Computed values

- B$_{2}$InN$_{2}$P (P3m1, #156): DFT-PBE formation energy -0.04 eV atom⁻¹
- beta-CdH$_{2}$O$_{2}$: r2SCAN+D3(BJ) volume per atom 9.8 A^3/atom; vs experimental value: CdH2O2 (Cm): volume = 9.85 Å³/atom (diffraction)
- In$_{2}$Na$_{2}$S$_{3}$Se (Cm, #8): DFT (LDA) volume per atom 20.6 A^3/atom
- blue gold (AuIn$_{2}$), (111)-plane biaxial strain: +3%: DFT-r2SCAN electronic DOS in a window of about ±0.2 eV centered on the Fermi energy 0.350 states/eV per atom, mean carrier speed at the Fermi energy 11.49 10⁵ m/s, average in-plane stress (tensile positive) 3.248 GPa